PBEsol predicts that As2 Ga3 P1 (Imm2) has a computed direct gap Eg,dir of 0.844 eV.
LAK gives Au1 Ca1 Ge1 (P-62m) (remark: doubtful) a D(E) averaged from about 0.2 eV below to about 0.2 eV above EF of 0.447 states/eV per atom.
LAK predicts that Re1 S2 Se2 Ti1 (P-6m2) (-0.75% biaxial strain in the (0001) plane) (remark: doubtful) has a maximum local spin moment of 0.858 Bohr magnetons.
PBEsol predicts that Ge11Si (Cm) (remark: doubtful: the gap is so narrow that the bands may be crossed or inverted) has a computed energy band gap of 0.1 eV.
PBE gives C2 Cd3 Te2 Zn3 (Cmm2) (+2.4% biaxial strain in the (001) plane) a distance from Te to its farthest first-shell neighbor of 2.925 angstrom and a relative change in the (001) interplanar spacing of -2.210 %.
SCAN gives N4 Nb1 Ta3 (C2/c) (remark: doubtful: it includes the strain energy of another functional's geometry) a ΔEf of -1.2 eV atom⁻¹.
PBE predicts that Mo1 O6 Sr2 Zn1 (Fm-3m) (-1% biaxial strain in the (110) plane) (remark: doubtful) has an electron band mass of 1.61 mₑ.
PBE gives fluorite MgF2 (Fm-3m) (-2% uniaxial strain along [110]) an electron band mass of 0.49 mₑ.
r²SCAN predicts that Au1 Sn1 (Pm-3m) has a volume of 22 A^3/atom. Measurements on Au1 Sn1 (P63/mmc) find a volume of 22.35 Å³/atom (diffraction).
PBEsol predicts that As3 Cd6 Sb1 (R-3m) has a volume of 26 A^3/atom.
HSE06@PBE gives Al2 Hf1 O6 Pb1 (Imm2) (-3% biaxial strain in the (010) plane) a computed direct gap Eg,dir of 4.824 eV.
SevenNet-l3i5 (machine-learned potential) gives Mg14 Pb1 Si1 (Amm2) (remark: without LO-TO splitting) a top zone-centre optical mode of 224 cm^-1.
PBEsol predicts that Cu1 Lu1 Sn1 (P63mc) (-1.6% biaxial strain in the (10-10) plane) has a D(E) averaged from about 0.2 eV below to about 0.2 eV above EF of 0.163 states/eV per atom, an E(ε) − E(0) of 6.002 meV/atom and a direction-averaged in-plane stress σip (positive for tension) of -2.866 GPa.
PBE+D3(BJ) gives ZnCdSeTe (Pmm2) (-2% uniaxial strain along [010]) a mh* (harmonic average over directions) of 0.177 mₑ.
PBEsol gives GeSiO4 (F-43m) a volume of 19 A^3/atom.
LDA predicts that As2 Br2 Mn1 V1 (Pm) has a maximum local spin moment of 2.653 Bohr magnetons.
AM05 gives C4 Mo3 Si2 Ta3 (P-3m1) a D(E) averaged from about 0.4 eV below to about 0.4 eV above EF of 0.538 states/eV per atom.
r²SCAN gives Hf1 Mg4 O8 Si1 (C2/m) (remark: doubtful) a mh* (harmonic average over directions) of 3.243 mₑ.
r²SCAN gives coesite (silicon(IV) oxide) (C2/c) (+1.5% biaxial strain in the (001) plane) a computed energy band gap of 6.4 eV. Experiment gives unstrained SiO2 (amorphous, fused silica) a band gap of 9.0 eV (298 K).
r2SCAN+rVV10 predicts that Cr2 I2 O1 S1 (Pmm2) (at 1 GPa) has a magnetic moment per atom of 1.0 Bohr magnetons per atom.
PBEsol predicts that C4 Cr3 Nb1 Ta4 (Pm) (+1.8% shear strain between [001] and [010]) has a D(E) averaged from about 0.4 eV below to about 0.4 eV above EF of 0.547 states/eV per atom, an E(ε) − E(0) of 2.098 meV/atom and a shear component of the stress tensor of 3.068 GPa.
MACE-MPA-0 (machine-learned potential) predicts that PbMgSeTe (P3m1) has a C11 of 46.86 GPa, a C12 of 22.57 GPa, a C13 of 11.16 GPa, a C33 of 31.43 GPa and a C44 of -0.31 GPa.
mBJ predicts that NaLaSn2O6 (I-42m) has a computed energy band gap of 3.3 eV.
SevenNet-l3i5 (machine-learned potential) predicts that Co1 Ta2 (I4/mcm) (-2% biaxial strain in the (001) plane) has an E(ε) − E(0) of 10.91 meV/atom and a direction-averaged in-plane stress σip (positive for tension) of -5.626 GPa.
PBE0@PBE gives Bi3Te2Se (P3m1) (remark: doubtful: the step to a band edge, which was taken from another method's bands, may not hold here) a computed direct gap Eg,dir of 0.815 eV.
optB88-vdW gives Re1 S1 Se1 (R3m) (remark: without LO-TO splitting) a top zone-centre optical mode of 352 cm^-1.
PBE gives Er1 Fe3 Ge3 Ti2 (Ima2) a ΔEf of -0.5 eV atom⁻¹.
WC predicts that NaLiFe2Bi2 (P4mm) (remark: doubtful) has a near-EF spin polarization of 29.76 %.
PBE predicts that CrRh6B3 (Cm) has a volume of 12 A^3/atom.
PBE gives Ba2SbNbO6 (P4/mmm) (remark: doubtful) a D(E) averaged from about 0.2 eV below to about 0.2 eV above EF of 0.158 states/eV per atom.
EAM (force field) predicts that Co1 Fe1 Pt2 (I-4m2) has a G_Hill of 57.96 GPa, an aggregate Young's modulus Y (VRH) of 160.4 GPa, a C11 of 284.6 GPa, a C12 of 210.7 GPa, a C13 of 210.7 GPa and a C33 of 247.3 GPa.
PBE gives Bi1 Hf5 Mn2 (I4/mcm) a volume of 20 A^3/atom.